DFT results

When AuFeO6Sr2 (R-3, no. 148) is calculated with MACE-MPA-0 (machine-learned potential) (remark: not the ground state; without LO-TO splitting), the highest phonon wavenumber at q = 0 (without LO–TO splitting) is 551 1/cm.

We ran PET-OMat-S (machine-learned potential) on LaGa2Si2 (P-3m1) and found that its elastic modulus C44 is 43.55 GPa, its Hill-averaged Poisson ratio is 0.254, its longitudinal acoustic velocity (polycrystalline average) is 4.705 km s⁻¹, its polycrystalline transverse sound velocity is 2.700 km s⁻¹ and its elastic-constant Debye temperature TD is 318.1 K.

When AlPtSr2 (R3m, no. 160) (under uniaxial strain of +2% in the [11-20] direction) is calculated with optB88-vdW (remark: without LO-TO splitting), the highest phonon wavenumber at q = 0 (without LO–TO splitting) is 291 1/cm.

When Cr6N2PdPt (Fm-3m, no. 225) (strained +2.25% in shear between [001] and [110]) is calculated with DFT-r2SCAN, the softest optical mode frequency at q = 0 (negative if unstable) is 107.8 1/cm.

We ran HSEsol on CuLi2S3SeV (Cm, no. 8) (remark: doubtful) and found that its mh* (harmonic average over directions) is 1.290 mₑ.

When Mo3Ni (Cmmm) is calculated with DFT-r2SCAN, the λep is 0.666 and the electron MFP at 300 K is 5.322 nm.

In experiments on CdCu2Se4Sn (I-42m), the volume is 24.26 Å³/atom (diffraction). We ran DFT-r2SCAN on stannite CdCu2Se4Sn (I-42m, no. 121) and found that its average volume per atom is 24.6 Å3/atom.

We ran DFT-PBEsol on ordered RbMg0.5Zn0.5F3 (Fm-3m, no. 225) and found that its softest optical mode frequency at q = 0 (negative if unstable) is 106.5 1/cm, its mean electronic dielectric constant ε∞ is 2.354, its directionally averaged lattice thermal conductivity κL at 300 K is 3.303 W m-1 K-1, its average lattice thermal conductivity of the isotopically pure crystal at 300 K is 3.323 W m-1 K-1, its n∞ (orientational average) is 1.534 and its extraordinary minus ordinary refractive index is 0.000.

When Hf2ZrN (Immm) is calculated with DFT (LDA), the mean density of states in a window of roughly ±0.2 eV centred on EF is 0.719 states/eV per atom and the Fermi velocity averaged over the Fermi surface is 3.115 10⁵ m/s.

We ran TPSSh on Ca4HgO5 (I4/m, no. 87) and found that its average volume per atom is 14.0 Å3/atom.

When In3GaP4 (P-4m2) is calculated with DFT-r2SCAN, the ΔEf is -0.39 eV/atom.

When Mg2SnS3 (P-3m1) is calculated with mBJ, the mh* (harmonic average over directions) is 0.561 mₑ.